Computed values

[r2SCAN+rVV10] BAs in P63/mmc, sheet, 2 layers: ionization potential = 5.2 eV
[PBE+D3(BJ)] Cd5S3SeTe in R3m, (11-20) surface, 4.2 Å film: ionization potential = 5.7 eV
[PBE+D3(BJ)] orthorhombic PAsO4 in Pnma, No. 62, two-dimensional (2D) nanosheet, 3 layers: ionization potential = 8.7 eV
[PBE] orthorhombic germanium(II) sulfide, two-dimensional (2D) nanosheet, 2 layers: ionization potential = 5.0 eV; vs expt.: GeS (orthorhombic layered, Pnma): ionisation energy = 5.74 eV (XPS)
[r2SCAN] monoclinic Tl3AsSe2S in Cm, No. 8, (010)-oriented surface, 4.8 Å film: ionization potential = 4.7 eV
[PBEsol] monoclinic ordered GeS0.5Te0.5 in Cm, No. 8, (010)-oriented surface, 8.1 Å film: ionization potential = 5.0 eV
[rev-vdW-DF2] monoclinic PbNiI4 in C2/m, No. 12, two-dimensional (2D) nanosheet, 2 layers: ionization potential = 5.8 eV
[HSE06@PBE] gallium monosulfide (GaS), two-dimensional (2D) nanosheet: ionization potential = 6.8 eV
[PBE+D3(BJ)] lithium bromide (LiBr), thin (001)-oriented layer, about 14 Å thick, with Na for the outermost Li: ionization potential = 6.1 eV
[PBE] trigonal SrMg2N2 in P-3m1, No. 164, (11-20)-oriented surface, 7.3 Å film: ionization potential = 3.4 eV
[HSE06] BiSbTe3, neutral tellurium-site vacancy (V_Te) (next to 1 Bi and 2 Sb) in a sheet, 20-atom cell (remark: doubtful): ionization potential = 4.8 eV
[PBE] zinc-blende indium monobismuthide, (110)-oriented surface, 9.7 Å film: ionization potential = 4.2 eV